{"compound": "W5MoN6", "space_group": "P3m1", "method": "PBEsol", "atomic volume [Å^3/atom]": 11.5}
{"compound": "RbF2", "space_group": "I4/mmm", "method": "r²SCAN+D4", "atomic volume [Å^3/atom]": 18.5}
{"compound": "ordered In0.8Ga0.2N", "space_group": "R3m", "method": "PBEsol", "lowest optical phonon frequency at Γ (imaginary shown as negative) [cm⁻¹]": 52.60, "directionally averaged lattice thermal conductivity κ_L at 300 K [W/(m K)]": 52.36, "phonon thermal conductivity κ_ph in the plane normal to c at 300 K [W/(m K)]": 58.42, "mean phonon thermal conductivity κ_ph at 300 K, excluding phonon-isotope scattering [W/(m K)]": 53.19, "expt.": "In0.8Ga0.2N (alloy, P63mc): thermal conductivity = 5.3 W/(m K) (film, 723 nm, 295 K, time-domain thermoreflectance)"}
{"compound": "Nb3Mo4Cu", "space_group": "I4/mmm", "method": "LDA (VWN)", "DOS near E_F (about ±0.2 eV) [states/eV per atom]": 0.924}
{"compound": "Co2HfSi2", "space_group": "I4/mmm", "system": "(100) in-plane biaxial strain of +3%, no out-of-plane cell relaxation", "method": "PBEsol", "DOS near E_F (about ±0.2 eV) [states/eV per atom]": 0.544, "direction-averaged Drude plasma frequency [eV]": 4.276, "directionally averaged resistivity–mean free path product [10⁻¹⁶ Ω m²]": 12.75, "strain energy [meV/atom]": 32.41, "average in-plane stress (σ_xx + σ_yy)/2 (tensile > 0) [GPa]": 12.43}
{"compound": "ordered Sn0.5Ge0.5Se0.25S0.5Te0.25", "space_group": "Pm", "method": "HSE06", "remark": "doubtful: it includes the strain energy of another functional's geometry", "alloy formation enthalpy from the Pm parent compounds Sn2Ge2Se3Te and Sn2Ge2S3Te [meV/atom]": 4.507}
{"compound": "HfNbN2", "space_group": "P63/mmc", "method": "PBEsol", "formation energy from the elements [eV atom⁻¹]": -1.52}
{"compound": "SrMg2In2", "space_group": "I4/mmm", "method": "PET-MAD-S 1.6 (machine-learned potential)", "remark": "doubtful: it relaxed to a cell whose proportions differ from the given one's by over 8%", "lowest optical phonon frequency at Γ (imaginary shown as negative) [cm⁻¹]": -29.48}
{"compound": "Mn4Zn3GaSi4", "space_group": "Amm2", "system": "in the unit cell of Mn4Zn3GaGe4", "method": "HSE06", "theoretical energy band gap [eV]": 0.00}
{"compound": "TaW5", "space_group": "P-3m1", "method": "SevenNet-l3i5 (machine-learned potential)", "atomic volume [Å^3/atom]": 16.4}
{"compound": "ordered Mg0.25Cd0.25Zn0.5O", "space_group": "Amm2", "method": "PBEsol", "atomic volume [Å^3/atom]": 13.4}
{"compound": "CsKTe", "space_group": "P42/mmc", "method": "SG4", "remark": "without LO-TO splitting", "highest Γ-point phonon frequency [cm⁻¹]": 105}
{"compound": "Hf4Zr2TiCrN4", "space_group": "Imm2", "method": "r2SCAN", "DOS near E_F (about ±0.4 eV) [states/eV per atom]": 0.537, "spin polarisation near the Fermi level [%]": 23.27, "ω_max(Γ) of the simulation cell [cm⁻¹]": 540.4, "largest atomic spin magnetic moment [Bohr magnetons]": 2.444}
{"compound": "FeCo2Al4", "space_group": "I4/mmm", "method": "WC", "net magnetization [μ_B/atom]": 0.00}
{"compound": "ZnN6", "space_group": "P21/c", "method": "r²SCAN+D3(BJ)", "lowest optical phonon frequency at Γ (imaginary shown as negative) [cm⁻¹]": 32.92}
{"compound": "InSnO2", "space_group": "R-3m", "method": "PBEsol", "atomic volume [Å^3/atom]": 15.7}
{"compound": "ordered LiIn0.5Ga0.5S2", "space_group": "I-4", "method": "MACE-MPA-0 (machine-learned potential)", "formation energy from the elements [eV atom⁻¹]": -1.00}
{"compound": "Fr2AgAuS2", "space_group": "C2/m", "method": "PET-MAD-S 1.6 (machine-learned potential)", "alloy formation enthalpy from the Cmcm parent compounds FrAgS and FrAuS [meV/atom]": -0.793}
{"compound": "Sn2GeSi", "space_group": "Fmm2", "method": "r2SCAN", "cell parameter a [Å]": 4.242, "b-axis lattice constant [Å]": 11.03, "lattice constant c [Å]": 10.06, "ρ [g/cm³]": 4.772, "average nearest-neighbor distance [Å]": 2.548, "shortest Si–neighbor distance in the first coordination shell [Å]": 2.474}
{"compound": "MgZn2Se3", "space_group": "P63mc", "method": "PBEsol", "lowest optical phonon frequency at Γ (imaginary shown as negative) [cm⁻¹]": 25.13, "average electronic part of the relative permittivity": 6.395, "directionally averaged lattice thermal conductivity κ_L at 300 K [W/(m K)]": 10.41, "phonon thermal conductivity κ_ph in the plane normal to c at 300 K [W/(m K)]": 11.63, "mean phonon thermal conductivity κ_ph at 300 K, excluding phonon-isotope scattering [W/(m K)]": 10.87, "mean long-wavelength refractive index": 2.529, "expt.": "MgZn2Se3 (alloy, P63mc): thermal conductivity = 2.287 W/(m K) (295 K, photopyroelectric calorimetry)"}
{"compound": "NbVPd8", "space_group": "Cmmm", "method": "r2SCAN", "formation energy from the elements [eV atom⁻¹]": -0.20}
{"compound": "HfPtZn", "space_group": "P-62m", "method": "PBEsol", "atomic volume [Å^3/atom]": 16.7}
{"compound": "RbHgBiBr5Cl", "space_group": "P1", "method": "r2SCAN", "atomic volume [Å^3/atom]": 38.2}
{"compound": "ordered In0.25Ga0.25Al0.5P", "space_group": "P-42m", "method": "LDA", "atomic volume [Å^3/atom]": 21.1}
{"compound": "Ti2ZrNi4Sb4", "space_group": "I-42m", "system": "under +3% shear between [100] and [001]", "method": "HSE06", "lowest optical phonon frequency at Γ (imaginary shown as negative) [cm⁻¹]": 102.7}
{"compound": "Ba4Tl3InSb4", "space_group": "Cm", "method": "PBEsol", "average bond length from Tl to its 3 closest atoms [Å]": 3.085, "average bond length from In to its 3 closest atoms [Å]": 3.029}
{"compound": "ZrTaRu2", "space_group": "P4/mmm", "method": "r2SCAN", "lowest optical phonon frequency at Γ (imaginary shown as negative) [cm⁻¹]": 102.7}
{"compound": "CaAlSnH", "space_group": "P3m1", "method": "HSE06", "lowest optical phonon frequency at Γ (imaginary shown as negative) [cm⁻¹]": 119.7}
{"compound": "MnBeZn2O4", "space_group": "I-42m", "system": "-1.6% uniaxial strain along [110]", "method": "r2SCAN", "largest atomic spin magnetic moment [Bohr magnetons]": 4.166, "strain energy [meV/atom]": 1.230, "axial stress under uniaxial loading (tensile positive) [GPa]": -2.304}
{"compound": "NbPd2", "space_group": "Immm", "system": "biaxially strained by -3% in the (100) plane", "method": "PET-OMat-S (machine-learned potential)", "remark": "without LO-TO splitting", "highest Γ-point phonon frequency [cm⁻¹]": 213}
{"compound": "ordered Sn0.5Ge0.5S0.25Te0.75", "space_group": "Pm", "method": "HSE06", "theoretical energy band gap [eV]": 0.72}
{"compound": "Ti6SeO5", "space_group": "P-62m", "system": "(10-10) in-plane biaxial strain of +2%, no out-of-plane cell relaxation", "method": "CHGNet 0.3.0 (machine-learned potential)", "strain energy [meV/atom]": 9.688, "average in-plane stress (σ_xx + σ_yy)/2 (tensile > 0) [GPa]": 6.147}